Computed values

According to HSE06, Ba2Ga6O11 [Pnnm, No. 58] has a computed least direct gap of 4.63 eV, a density of 5.58 g/cm³ and an energy above competing phases of 1 meV/atom. At the r²SCAN+rVV10 level, CdSb2 [I4122, No. 98] shows a computed least direct gap of 0.53 eV and a computed band gap with spin-orbit coupling of 0.11 eV. According to HSE06, double perovskite Cs2NaInF6 has a computed least direct gap of 7.87 eV. At the HSE06 level, HgCdSe2 [P-4m2] shows a computed least direct gap of 0.63 eV. At the HSE06 level, K3I2Br [P-3m1, No. 164] shows a computed least direct gap of 4.94 eV and a computed band gap with spin-orbit coupling of 4.60 eV. According to HSE06, KNdGeS4 [P21, No. 4] (remark: 4f levels left out) has a computed least direct gap of 3.50 eV. According to HSE06, GaAl2Te3 [C2/m, No. 12] has a computed least direct gap of 2.08 eV. According to HSE06, PbTeSe3 [P21/c, No. 14] has a computed least direct gap of 1.58 eV and a computed band gap with spin-orbit coupling of 1.36 eV. At the r²SCANh level, Ga2GeTe [I-42d, No. 122] shows a computed least direct gap of 1.18 eV, a computed band gap with spin-orbit coupling of 1.00 eV, a density of 5.35 g/cm³ and an energy above competing phases of -23 meV/atom. According to HSE06+D3, InAl2P3 [Cc, No. 9] has a computed least direct gap of 2.45 eV, a computed band gap with spin-orbit coupling of 2.23 eV, a density of 3.40 g/cm³ and an energy above competing phases of 3 meV/atom. According to r2SCAN, Ba3SrSn2O6 [P-3m1, No. 164] has a computed least direct gap of 2.63 eV. According to HSE06, Cd4Te2SeS [I-4, No. 82] has a computed least direct gap of 1.54 eV and a computed band gap with spin-orbit coupling of 1.36 eV. At the HSE06 level, BiInO4 [P2/c, No. 13] shows a computed least direct gap of 1.11 eV. According to HSE06, Ag2CdSnSe3S [Cm, No. 8] has a computed least direct gap of 0.81 eV and a computed band gap with spin-orbit coupling of 0.77 eV. At the HSE06 level, chernovite-(Y) (YAsO4) shows a computed least direct gap of 6.19 eV, a computed band gap with spin-orbit coupling of 6.19 eV, a density of 4.82 g/cm³ and an energy above competing phases of -177 meV/atom. As measured, it has a density of 4.87 g/cm³ (chernovite). According to HSE06, SnSiO3 [R-3, No. 148] has a computed least direct gap of 3.90 eV. At the HSE06 level, Ba4ZrO6 [R-3c, No. 167] shows a computed least direct gap of 4.58 eV and a computed band gap with spin-orbit coupling of 4.57 eV. According to HSE06, γ-Ba4Ta2O9 [P63/m, No. 176] has a computed least direct gap of 5.67 eV, a computed band gap with spin-orbit coupling of 5.64 eV, a density of 6.60 g/cm³ and an energy above competing phases of -32 meV/atom. According to HSE06+D3, HfSe3 [P21/m, No. 11] has a computed least direct gap of 1.04 eV, a computed band gap with spin-orbit coupling of 0.54 eV, a density of 7.75 g/cm³ and an energy above competing phases of -58 meV/atom. In the lab, it shows a band gap of 1.02 eV. According to r²SCAN+U, FeAlO(PO4) [P21/c, No. 14] has a computed least direct gap of 3.30 eV. At the HSE06 level, β-GaN shows a computed least direct gap of 3.05 eV and a computed band gap with spin-orbit coupling of 3.04 eV. Experiment gives it a band gap of 3.3 eV (zincblende, 0 K, direct) and a band gap of 3.3 eV (cubic). At the HSE06 level, paraelectric LiNbO3 [R-3c] shows a computed least direct gap of 4.07 eV and a computed band gap with spin-orbit coupling of 3.96 eV. When LiNbO3 (R3c) is measured, the smallest direct gap is 3.9 eV (single crystal, 298 K, direct transition) and the band gap is 4.0 eV (approximate value). According to HSE06, Li2HfF6 [P-31m, No. 162] has a computed least direct gap of 10.02 eV. According to HSE06, Ba2CdAs2 [Cmc21] has a computed least direct gap of 1.02 eV and a computed band gap with spin-orbit coupling of 0.97 eV.